formula	space group	case	method	remark	magnetic moment [μB per atom]	experiment
HfMoO₈Ti₂	Imm2	-	r2SCAN	-	0.17	-
Gd12Ni6In	Im-3	-	PBE+U	-	4.65	-
Al₂ErGe₂	P-3m1	-	r2SCAN	-	0.50	-
Fe₃Ni₂	P4/mmm	-	PBE	doubtful	1.79	Fe0.6Ni0.4 (alloy, Fm-3m): saturation moment per atom 1.78 μB (magnetisation)
CaLaO₆Ru₂	Fm-3m	on the lattice of BaLaRu2O6	PBE	-	0.34	-
S₄Se₂Ti₂V	-	sheet, on the lattice of Hf2VS4Se2	LDA	-	0.12	-
Mn₆N₂PtRu	P4/mmm	+2% biaxial strain in the (110) plane	PBE	doubtful	1.20	-
GaMnPt₂	Fm-3m	-	PBE	-	1.03	-
CoFeMnNi₅	Pmm2	-	BLYP	-	1.28	-
Ca3CoNiO6	R-3c	-	PBE+U	-	0.27	-
Ba2H6CoO6	P21/c	+2.4% biaxial strain in the (010) plane	r2SCAN	-	0.20	-
MoS₂Se₂V	P-6m2	on the lattice of TaMoS2Se2	PBE	-	0.15	-